Computed values

SiH4 (space group I-43m), -1.6% biaxial strain in the (111) plane; HSE06+D3; theoretical energy gap: 8.18 eV
pyrochlore Sc2Si2O7, +6.75% [001]/[110] shear strain; WC; theoretical energy gap: 3.54 eV
C28H16N2 (space group #15); DFT (LDA); theoretical energy gap: 1.54 eV
cubic TiAl3, (001) plane strained biaxially by -0.75%; rSCAN; theoretical energy gap: 0.00 eV [lab value: unstrained TiAl3 (phase not stated): band gap 0 eV (metallic, no gap)]
Ta12RhAuSb2 (space group #25), (001) plane strained biaxially by +0.8%; DFT-HSE06; theoretical energy gap: 0.00 eV
MoP2 (space group #12), under uniaxial strain of +2.4% in the [001] direction, other dimensions fixed; r²SCAN+SOC; theoretical energy gap: 0.00 eV [lab value: unstrained MoP2 (orthorhombic Cmc21): band gap 0 eV (metallic, no gap)]
Mg2Zn2S3Te (space group #160); DFT-HSE06; theoretical energy gap: 1.21 eV
BeZnSe2 (space group #8), uniaxially strained by -0.8% along [010]; DFT-HSE06; theoretical energy gap: 3.44 eV